Calculated properties

We ran HSE06+D3 on beta-Ag₈SnSe₆ (remark: it relaxed far from the starting structure) and found that its unit-cell edge length a is 7.855 Å, its lattice parameter b is 7.695 Å and its lattice constant c is 10.864 Å. Experiment gives it a = 11.07 Å (β', 298 K, on the paper's own axes).
When ScAu₂ intermetallic (I4/mmm) is calculated with DFT (r2SCAN), the unit-cell edge length a is 3.542 Å and the lattice constant c is 8.757 Å. In experiments on ScAu2 (I4/mmm), a = 3.508, c = 8.725 Å (MoSi2 type).
When rock-salt NbC (Fm3̄m) is calculated with vdW-DF3-opt2, the unit-cell edge length a is 4.470 Å. Experiment gives it a = 4.471 Å (cubic).
When trigonal Mg₃Bi₂ is calculated with LAK, the unit-cell edge length a is 4.725 Å and the lattice constant c is 7.525 Å. Experimentally, it has a = 4.68, c = 7.42 Å (D5_2 type).
When rock-salt AgF (Fm-3m) is calculated with PBE0, the unit-cell edge length a is 4.992 Å. When it is measured, a = 4.92 Å (cF8).
When cubic double perovskite Ba₂MgWO₆ is calculated with LAK, the unit-cell edge length a is 8.169 Å. Experiment gives it a = 8.099 Å (powder X-ray diffraction).
When CaB3O3(OH)5·4H2O (P21/c) is calculated with DFT (PBE), the unit-cell edge length a is 8.356 Å, the lattice parameter b is 12.271 Å, the lattice constant c is 10.694 Å and the angle between the a and c axes is 113.61 °.
When MoSi2-type OsAl₂ is calculated with vdW-DF2, the unit-cell edge length a is 3.243 Å and the lattice constant c is 8.394 Å. Experimentally, it has a = 3.162, c = 8.302 Å (MoSi2 type).
We ran B3LYP on GdAlO₃ perovskite and found that its unit-cell edge length a is 5.370 Å, its lattice parameter b is 7.498 Å and its lattice constant c is 5.276 Å. In experiments on GdAlO3 (Pnma), a = 5.305, b = 7.449, c = 5.254 Å (295 K, diffraction, on the paper's own axes).
When cubic Cs₂NaFeCl₆ is calculated with optB86b-vdW, the unit-cell edge length a is 10.289 Å. When Cs2NaFeCl6 (Fm-3m) is measured, a = 10.34 Å (300 K, diffraction).
We ran vdW-DF2 on D024 HfPd3 (P63/mmc) and found that its unit-cell edge length a is 5.819 Å and its lattice constant c is 9.561 Å. When it is measured, a = 5.595, c = 9.192 Å (diffraction).
When cubic perovskite TlMnCl₃ is calculated with DFT (PBE), the unit-cell edge length a is 5.038 Å. When TlMnCl3 (Pm-3m) is measured, a = 5.025 Å (X-ray powder photographs).
When palladium selenide (PdSe) (P4₂/mbc) is calculated with AM05, the unit-cell edge length a is 11.574 Å and the lattice constant c is 7.007 Å. In experiments on it, a = 11.565, c = 6.998 Å.
We ran r2SCAN0 on As1 K3 S11 Ta2 (Cc) and found that its unit-cell edge length a is 14.374 Å, its lattice parameter b is 12.708 Å, its lattice constant c is 9.612 Å and its angle between the a and c axes is 99.74 °.
We ran PBE0 on strontium niobium oxide (Sr₅Nb₄O₁₅) (P3̄c1) and found that its unit-cell edge length a is 5.654 Å and its lattice constant c is 22.979 Å. As measured, it has a = 5.666, c = 22.968 Å (293 K, diffraction).
When CeRh₃ intermetallic (Pm3̄m) is calculated with HSEsol, the unit-cell edge length a is 3.972 Å. Experimentally, it has a = 4.012 Å (Cu3Au type).
When barium vanadium oxide (Ba₃V₄O₁₃) (C2/c) is calculated with DFT (PBEsol), the unit-cell edge length a is 15.774 Å, the lattice parameter b is 8.808 Å, the lattice constant c is 10.196 Å and the angle between the a and c axes is 110.36 °. When it is measured, a = 16.107, b = 8.949, c = 10.171 Å (powder XRD, on the paper's own axes).
We ran PBE+D3 on α-Na₂IrO₃ and found that its unit-cell edge length a is 5.483 Å, its lattice parameter b is 9.459 Å, its lattice constant c is 5.545 Å and its angle between the a and c axes is 109.60 °. As measured, it has a = 5.427, b = 9.395, c = 5.614 Å (monoclinic honeycomb, single crystal, x-ray diffraction, on the paper's own axes).
We ran PBE+D3 on antifluorite Be2B (Fm-3m) and found that its unit-cell edge length a is 4.506 Å. In the lab, it shows a = 4.67 Å (cubic).
When ruthenium vanadium silicide (Ru₂VSi) (Fm3̄m) is calculated with PBE0, the unit-cell edge length a is 5.886 Å.
We ran PBE0 on stannite Cu₂ZnGeSe₄ and found that its unit-cell edge length a is 5.589 Å and its lattice constant c is 11.293 Å. As measured, it has a = 5.606 Å (reported as stannite, Cu/Zn disorder likely, X-ray diffraction).
When Ba3ZnSb2O9 (P63/mmc) is calculated with hybrid DFT (HSE06), the unit-cell edge length a is 5.863 Å and the lattice constant c is 14.498 Å. As measured, it has a = 5.857 Å (6-layer polytype, 295 K, powder X-ray diffraction).
We ran r2SCAN+rVV10 on Nb3Au (Pm-3n) and found that its unit-cell edge length a is 5.203 Å. In experiments on it, a = 5.21 Å (A15).
When kesterite-type Cu₂ZnSnS₄ is calculated with DFT (PBE), the unit-cell edge length a is 5.467 Å. Experimentally, Cu2ZnSnS4 (I-4) has a = 5.434 Å (tetragonal).
We ran rVV10 on Eu1 Li1 P1 Se4 (Ama2) and found that its unit-cell edge length a is 9.827 Å, its lattice parameter b is 9.928 Å and its lattice constant c is 7.385 Å. In experiments on Eu1 Li1 P1 Se4 (Ama2), a = 10.559, b = 10.415, c = 6.492 Å (crystal structure refinement, on the paper's own axes).
We ran revPBE+D3 on Ba2GdNbO6 (I4/m) and found that its unit-cell edge length a is 5.981 Å and its lattice constant c is 8.579 Å. Measurements on Ba2GdNbO6 (I4/m) find a = 5.994, c = 8.511 Å (tetragonal).
We ran BLYP on Cs1 O8 Te3 Y1 (R3̄) and found that its unit-cell edge length a is 7.587 Å and its lattice constant c is 30.252 Å. Experiment gives Cs1 O8 Te3 Y1 (R-3) a = 7.377, c = 28.933 Å (298 K, diffraction).
When C15 RbBi₂ is calculated with r2SCAN+D3, the unit-cell edge length a is 9.551 Å. In the lab, it shows a = 9.601 Å (C15 Cu2Mg type).
We ran r2SCAN+D3 on P1 S4 Tl3 (Pnma) and found that its unit-cell edge length a is 8.785 Å, its lattice parameter b is 10.787 Å and its lattice constant c is 9.013 Å. In the lab, it shows a = 8.733, b = 10.849, c = 8.959 Å (diffraction, on the paper's own axes).
We ran DFT (PBEsol) on L12 Pd3Sn (Pm-3m) and found that its unit-cell edge length a is 3.974 Å. Experiment gives it a = 3.976 Å (diffraction).
When lanthanum boride (LaB₆) (Pm3̄m) is calculated with r2SCAN+rVV10, the unit-cell edge length a is 4.147 Å. Measurements on LaB6 (Pm-3m) find a = 4.154 Å (cubic hexaboride, 200 K, neutron powder diffraction).
When CrB-type NbB is calculated with AM05, the unit-cell edge length a is 3.272 Å, the lattice parameter b is 8.678 Å and the lattice constant c is 3.149 Å. Measurements on NbB (Cmcm) find a = 3.297, b = 8.722, c = 3.165 Å (on the paper's own axes).